Zn2OSe in I-42d
functional: DFT-HSE06
cell volume per atom: 16.6 A^3/atom

RbSbTeSe in R3m
functional: r2SCAN+rVV10
cell volume per atom: 33.5 A^3/atom

Ba4As2Se in Cc
functional: DFT-r2SCAN
cell volume per atom: 35.5 A^3/atom

Pd₅Ni₂O₁₂ in P2/m
functional: r2SCANh
cell volume per atom: 11.7 A^3/atom

ordered CdSiSb₀.₅As₁.₅ in C2
functional: DFT-r2SCAN
cell volume per atom: 25.4 A^3/atom

MoGaAl in P3212
functional: DFT-r2SCAN
cell volume per atom: 15.1 A^3/atom

Sn₄RuTe₂ in P-3m1
functional: DFT-r2SCAN
cell volume per atom: 28.8 A^3/atom

Ni₉O₁₀ in C2/m
functional: r2SCAN+U
cell volume per atom: 9.4 A^3/atom

IrCuO₄ in Cmmm
functional: DFT-r2SCAN
cell volume per atom: 10.2 A^3/atom

In₄IrRh₃ in Im-3m
functional: r2SCAN+rVV10
cell volume per atom: 16.4 A^3/atom

Zn₈Mg₃TlTe₁₂ in P1
functional: HSEsol
cell volume per atom: 29.9 A^3/atom

Na₇O₆P in P2₁
functional: DFT-r2SCAN
cell volume per atom: 13.5 A^3/atom

ordered Cd₀.₅Zn₁.₅SbN₃ in P2₁
functional: r2SCAN+rVV10
cell volume per atom: 13.4 A^3/atom

Sn₂Pd in Cmce
functional: DFT-r2SCAN
cell volume per atom: 21.9 A^3/atom
measured: Sn2Pd (I41/acd): volume = 21.37 Å³/atom (diffraction)

CrMoN2 in P63/mmc
functional: DFT-r2SCAN
cell volume per atom: 9.6 A^3/atom

PdNi₂Co in P4/mmm
functional: DFT-r2SCAN
cell volume per atom: 11.9 A^3/atom